Calculated properties

Q: What does PBEsol give for intermetallic MnFeAgAl3 in I4/mmm?
A: The net magnetic moment μ is 0.4 μB/atom.

Q: What does HSE06 give for Er2BiTe in R-3m?
A: The net magnetic moment μ is 1.5 μB/atom.

Task: estimate the PBEsol result for intermetallic CoNi3Al2 in P2/m.
Answer: net magnetic moment μ 0.3 μB/atom

Task: estimate the PBEsol result for the calcium cobalt manganese germanide CaCoMnGe2 in I-4m2 (+1.5% biaxial strain in the (001) plane).
Answer: net magnetic moment μ 0.4 μB/atom

Task: estimate the LDA result for Ca3CoO6 in C2/m.
Answer: net magnetic moment μ 0.3 μB/atom

Task: estimate the r2SCAN result for CoAuCu in P3m1.
Answer: net magnetic moment μ 0.6 μB/atom

Q: What does vdW-DF-C09 give for TiAu5 in Cmmm?
A: The net magnetic moment μ is 0.1 μB/atom.

Q: What does OFR2 give for intermetallic Co2CuAl in Fmmm?
A: The net magnetic moment μ is 0.6 μB/atom.

Q: What does AM05 give for antiperovskite Co3InN?
A: The net magnetic moment μ is 0.5 μB/atom.

Measurements on La2MnNiO6 (P21/c) find a net moment of 0.495 μB/atom (roughly, at 5 K, from the saturation magnetisation, on a polycrystal).
Task: estimate the r2SCAN result for rhombohedral La2MnNiO6 in R-3.
Answer: net magnetic moment μ 0.5 μB/atom

Task: estimate the PBEsol result for CoCu2 in C2/m (on the lattice of IrCu2).
Answer: net magnetic moment μ 0.6 μB/atom

Q: What does SCAN give for Hf3VC2N2 in P4mm (remark: doubtful: the run may have ended in a false, metastable or unconverged electronic or spin state)?
A: The net magnetic moment μ is 0.0 μB/atom.

Task: estimate the LDA (VWN) result for Au2NiIn in I-4m2 (on the lattice of Au2AgIn).
Answer: net magnetic moment μ 0.0 μB/atom

Q: What does HSE06 give for the manganese niobium oxide MnNb2O6 in C2/m?
A: The net magnetic moment μ is 0.6 μB/atom.

Task: estimate the HISS result for Ti3Cu4 in I4/mmm (+1% uniaxial strain along [001], other dimensions held).
Answer: net magnetic moment μ 0.1 μB/atom

In experiments on unstrained MnFeB2 (alloy, Pnma), the saturation moment per atom is 0.6816 μB (magnetometry).
Q: What does HISS give for the manganese iron boride MnFeB2 in Amm2 (+3% biaxial strain in the (001) plane)?
A: The net magnetic moment μ is 1.4 μB/atom.